Calculated properties

According to GLLB-SC, trigonal ordered In0.5Al0.5N (P3m1, no. 156) (+2.25% uniaxial strain along [1-100]) has a hole mass (harmonic mean over directions) of 0.557 m_e.
At the MACE-MPA-0 (machine-learned potential) level, trigonal PdCo5 (P-3m1, no. 164) (-1.6% uniaxial strain along [1-100]) shows an energy relative to the unstrained cell of 2.187 meV/atom and a uniaxial stress, positive in tension of -3.651 GPa.
At the HSE06@PBE level, a two-dimensional crystal of ordered Hf0.4Zr0.6S2 (-1.2% biaxial strain in its plane) shows a calculated band gap of 2.0 eV.
According to Tersoff (force field), cubic ZnO (F-43m, no. 216) (-4.5% biaxial strain in the (110) plane) (remark: without LO-TO splitting) has a highest zone-center phonon frequency of 753 cm-1. In the lab, unstrained ZnO (P63mc) shows a highest zone-centre phonon of 551.7 cm⁻¹ (single crystal, 10 K, inelastic neutron scattering).
According to r²SCAN, orthorhombic AlIrTa2 (Pmmm, no. 47) has a calculated band gap of 0.0 eV.
According to r2SCAN+rVV10, tetragonal ordered Ge0.5Sn1.5ZnO3 (P4mm, no. 99) has a volume of 16 Å³/atom.
According to PBEsol, MgScAlO4 (R3m) (+1.6% uniaxial strain along [11-20]) has a lattice constant a of 3.240 Å, a lattice constant c of 24.73 Å, a density of 3.512 g/cm³, a mean distance to the nearest neighbour of 1.927 Å, a shortest distance from Mg to its first shell of neighbours of 1.954 Å and a longest distance from Mg to its first shell of neighbours of 1.980 Å.
At the PBEsol level, monoclinic NiCo2Si6 (C2/c, no. 15) shows a formation energy of -0.6 eV/atom.
At the PBE level, trigonal LiRbSO (P3m1, no. 156) shows a mean electron effective mass of 0.97 m_e.
At the TPSS level, NiCu5 (C2/m) (-1% biaxial strain in the (001) plane) shows a density of states within about 0.2 eV of the Fermi level of 0.406 states/eV per atom.
According to WC, tetragonal TaYO4 (I-4m2, no. 119) (on the lattice of ScTaO4) has a hole mass (harmonic mean over directions) of 2.185 m_e.
At the GW (G₀W₀@PBE) level, ZrPtS4 (P2/m) (-3% biaxial strain in the (100) plane, other dimensions held) shows a calculated band gap of 0.9 eV.
According to PBEsol, rhombohedral ordered Sn0.5Ge0.5S0.5Te0.5 (R3m, no. 160) (-1.2% biaxial strain in the (0001) plane) (remark: without LO-TO splitting) has a highest zone-center phonon frequency of 200 cm-1.
According to PBEsol0, a two-dimensional crystal of As6SSe4Te4 (remark: doubtful) has an electron affinity of 4.0 eV.
At the r²SCAN level, orthorhombic ordered Ge0.5Si0.5O2 (Imm2, no. 44) (at 2.5 GPa) shows a volume of 18 Å³/atom.
At the PBE level, rhombohedral ZnNiLa2S6 (R-3, no. 148) (+1% biaxial strain in the (0001) plane) shows a volume of 20 Å³/atom.
At the PBE level, a sheet of GeSb2Se4 (remark: doubtful: the gap is so narrow that the bands may be crossed or inverted) shows a calculated smallest direct gap of 0.369 eV.
At the SevenNet-0 (machine-learned potential) level, orthorhombic AlZr3N (Cmcm, no. 63) (-1.5% biaxial strain in the (001) plane) shows a volume of 17 Å³/atom.
At the PBE+D3 level, La2LuAlO6 (C2/m) (-1.6% uniaxial strain along [001]) shows a mean electron effective mass of 0.79 m_e.
At the PBEsol level, BaSrRu2O6 (Imm2) shows a calculated band gap of 0.0 eV.
According to HSE06, K2Na3Br5 (I4/mmm) (on the lattice of K2Na3Cl5) has a calculated band gap of 5.8 eV.
At the PBE level, orthorhombic PtCoSi2 (Pmm2, no. 25) shows a calculated band gap of 0.0 eV.
According to PET-MAD-S 1.6 (machine-learned potential), In5GaSb6 (Cm) has a bulk modulus of 44 GPa.
According to PBE, trigonal Cu6SeS5 (P3m1, no. 156) (at 3 GPa) has a change in volume of -3.642 %.
According to rev-vdW-DF2, hexagonal InB3N2P2 (P-6m2, no. 187) has a density of states within about 0.2 eV of the Fermi level of 0.069 states/eV per atom.
At the HSE06@PBE level, monoclinic CdSr2TeO6 (C2/m, no. 12) shows a calculated band gap of 3.4 eV. In experiments on CdSr2TeO6 (P21/c), the band gap is 3.8 eV (powder, diffuse reflectance).
According to WC, tetragonal GaCuSrP2 (I-4m2, no. 119) has a lowest optical phonon at the zone centre (negative if imaginary) of 72.80 cm⁻¹.
At the PBE+D3(BJ) level, trigonal BiSbSe2 (P3m1, no. 156) shows a volume of 28 Å³/atom.
According to PBEsol, In2NP (R3m) has a formation energy of 0.1 eV/atom.
According to MACE-MPA-0+D3(BJ) (machine-learned potential), rhombohedral SnCdO3 (R32, no. 155) (-3% biaxial strain in the (11-20) plane) has an energy relative to the unstrained cell of 15.21 meV/atom and a mean in-plane stress, positive in tension of -6.503 GPa.
According to PBEsol, orthorhombic NiPtCoFe (Pmmm, no. 47) (+2% uniaxial strain along [010], other dimensions held) has a net magnetic moment of 1.4 μB/atom. As measured, unstrained Fe0.25Co0.25Ni0.25Pt0.25 (alloy, Fm-3m) has a saturation moment per atom of 1.456 μB (50 K, isothermal magnetization curve).
At the PBE level, cubic ScGe2TaO6 (Fm-3m, no. 225) (remark: doubtful) shows a hole mass (harmonic mean over directions) of 1.633 m_e.